{"compound": "Lu₃N₂", "space_group": "P3̄m1", "method": "DFT (r2SCAN)", "density of electronic states g(E) within roughly 0.2 eV on either side of the Fermi level [states/eV per atom]": 0.287, "Drude plasma energy ħω_p averaged over directions [eV]": 3.415, "ωp (basal plane) [eV]": 4.005, "unscreened plasma frequency along c [eV]": 1.704, "direction-averaged resistivity scaling figure of merit (ρ0λ) [10⁻¹⁶ Ω m²]": 21.77, "basal-plane ρλ [10⁻¹⁶ Ω m²]": 15.84}
{"compound": "AgPF₄", "space_group": "P4/mmm", "method": "PET-OMAD-S (machine-learned potential)", "volume [Å^3/atom]": 12.4}
{"compound": "ordered In₀.₂₅Al₀.₇₅P₀.₅As₀.₅", "space_group": "Amm2", "method": "hybrid DFT (HSE06)", "volume [Å^3/atom]": 22.9}
{"compound": "ScHfB4", "space_group": "Immm", "method": "DFT-PBEsol", "lowest zone-centre optic mode frequency (negative when imaginary) [1/cm]": 239.6, "electron-phonon coupling constant λ": 0.224, "conduction-electron mean free path at room temperature [nm]": 21.13}
{"compound": "WCu₂Ni", "space_group": "I4/mmm", "method": "DFT-PBEsol", "elastic Debye temperature θD [K]": 351.1}
{"compound": "PB3O6", "space_group": "C2", "method": "PET-OMAD-S (machine-learned potential)", "lowest zone-centre optic mode frequency (negative when imaginary) [1/cm]": -53.65}
{"compound": "zinc-blende HgSe", "space_group": "F-43m", "system": "-2% biaxial strain in the (111) plane", "expt.": "unstrained HgSe (F-43m): volume 28.07 Å³/atom (diffraction)", "method": "MS1", "volume [Å^3/atom]": 28.8}
{"compound": "AgCuCdGeSe3S", "space_group": "P1", "method": "PET-OMAD-S+D3(BJ) (machine-learned potential)", "GH [GPa]": 17.34, "Hill-averaged Young's modulus [GPa]": 47.85, "maximum zone-centre phonon frequency ω_max of the modelled cell [1/cm]": 352.7, "ΔE_mix vs. I4̄ AgCuCdGeSe₄ and I4̄ AgCuCdGeS₄ [meV per atom]": 1.499, "Poisson's ratio (Hill)": 0.380, "polycrystalline longitudinal sound velocity [km s⁻¹]": 3.924}
{"compound": "CoNi₃Cu₂Sn₂", "space_group": "Fmmm", "system": "at p = 1.5 GPa", "method": "DFT (r2SCAN)", "unit-cell parameter a [Å]": 7.061, "unit-cell parameter b [Å]": 7.578, "c-axis length [Å]": 7.629, "ρ [g/cc]": 9.755, "⟨dNN⟩ [Å]": 2.589, "shortest center-to-vertex distance in the Ni coordination polyhedron [Å]": 2.589}
{"compound": "Na4Au2PSb", "space_group": "Amm2", "method": "PET-OMat-S (machine-learned potential)", "lowest zone-centre optic mode frequency (negative when imaginary) [1/cm]": 34.90}
{"compound": "Sn₃SeS₅", "space_group": "P3m1", "system": "(0001) plane strained biaxially by -0.75%", "method": "HSE06+D3(BJ)", "theoretical direct band gap [eV]": 2.152, "E_strain [meV per atom]": 1.330, "mean biaxial stress (tension positive) [GPa]": -1.298}
{"compound": "PtTe₂", "space_group": "P3̄m1", "system": "+1% axial strain in the [112̄0] direction", "expt.": "PtTe2 (layered 1T, P-3m1): band gap 0.5 eV (monolayer, scanning tunneling spectroscopy)", "method": "HSE12+SOC", "theoretical energy band gap [eV]": 0.00}
{"compound": "CaAs₂O₆", "space_group": "C2/m", "method": "DFT (r2SCAN)", "effective mass of electrons [m₀]": 0.52}
{"compound": "LaCuSb", "space_group": "P6̄m2", "method": "rev-vdW-DF2", "ΔEf [eV atom⁻¹]": -0.79}
{"compound": "ordered Cd₀.₄Mg₀.₆S₀.₂Se₀.₈", "space_group": "R3m", "method": "MACE-MPA-0 (machine-learned potential)", "lowest zone-centre optic mode frequency (negative when imaginary) [1/cm]": 28.01}
{"compound": "SrSn₂N₂", "space_group": "R3̄m", "method": "SevenNet-l3i5+D3(BJ) (machine-learned potential)", "remark": "doubtful: it relaxed to a cell whose proportions differ from the given one's by over 8%", "GH [GPa]": 18.16, "Hill-averaged Young's modulus [GPa]": 50.27, "elastic stiffness c11 [GPa]": 123.4, "elastic stiffness c12 [GPa]": 51.66, "elastic stiffness c13 [GPa]": 46.75, "elastic stiffness c33 [GPa]": 111.8}
{"compound": "AuZn₅", "space_group": "P6̄2m", "method": "DFT (r2SCAN)", "density of electronic states g(E) within roughly 0.2 eV on either side of the Fermi level [states/eV per atom]": 0.160}
{"compound": "Ba₃O₂Se", "space_group": "P3̄m1", "method": "DFT (r2SCAN)", "remark": "without LO-TO splitting", "top zone-centre optical mode [1/cm]": 346}
{"compound": "Ir₄Ga₃Zn", "space_group": "P4/mmm", "method": "DFT (r2SCAN)", "density of electronic states g(E) within roughly 0.2 eV on either side of the Fermi level [states/eV per atom]": 0.169}
{"compound": "In₄NP₃", "space_group": "P3m1", "method": "vdW-DF", "volume [Å^3/atom]": 25.3}
{"compound": "Ti₄AlSiC₂", "space_group": "P6̄m2", "method": "MACE-MPA-0 (machine-learned potential)", "volume [Å^3/atom]": 13.4}
{"compound": "Sn₄Ge₂Si₃C₃", "space_group": "P1", "method": "MACE-MPA-0 (machine-learned potential)", "bulk modulus [GPa]": 82}
{"compound": "ZrRuSe", "space_group": "F4̄3m", "method": "RPA@r2SCAN", "ΔEf [eV atom⁻¹]": -0.70}
{"compound": "MgAl₂Se₄", "space_group": "I4̄2m", "method": "DFT (LDA)", "effective mass of electrons [m₀]": 0.18}